DFT results

We ran r2SCAN on Al2GeO5 (Cmcm) and found that its atomic volume is 9.8 Å^3/atom. When Zn2ZrS4 (Pnnm) is calculated with r2SCAN+rVV10, the atomic volume is 20.4 Å^3/atom. We ran r2SCAN on Al6Cr8Th3LuC6 (Cm) and found that its atomic volume is 14.6 Å^3/atom. When Fe6SeO12 (R-3) is calculated with r2SCAN, the atomic volume is 9.9 Å^3/atom. We ran r2SCAN on CdRhYSi (Pnma) (spin polarisation off) and found that its atomic volume is 18.8 Å^3/atom. We ran r2SCAN on Ti2ZrO2 (Cmmm) and found that its atomic volume is 12.2 Å^3/atom. As measured, CdGeP2 (I-42d) has a volume of 22.15 Å³/atom (diffraction). We ran r2SCAN on chalcopyrite CdGeP2 (I-42d) and found that its atomic volume is 22.4 Å^3/atom. We ran r2SCAN on La2SiO4 (R-3m) and found that its atomic volume is 15.6 Å^3/atom. When RuTiS3 (Pc) is calculated with r2SCAN+rVV10, the atomic volume is 16.7 Å^3/atom. When Cr3LaAs3 (P2_1/m) is calculated with HSE06+D3, the atomic volume is 18.5 Å^3/atom. When MoZrO4 (I4_1/amd) is calculated with r2SCAN+U, the atomic volume is 10.5 Å^3/atom. We ran r2SCAN on ReSc2 (Pm) and found that its atomic volume is 20.9 Å^3/atom. We ran r2SCAN on SnBaSb2S6 (C2/c) and found that its atomic volume is 31.7 Å^3/atom. We ran r2SCAN+rVV10 on Zn3Cu2S4 (P-4m2) and found that its atomic volume is 17.6 Å^3/atom. When Ga2V5P (I4/mcm) is calculated with r2SCAN, the atomic volume is 13.2 Å^3/atom. When Sr4Y4Mn2Fe3Zr3O24 (Cc) is calculated with HSE06, the atomic volume is 12.2 Å^3/atom.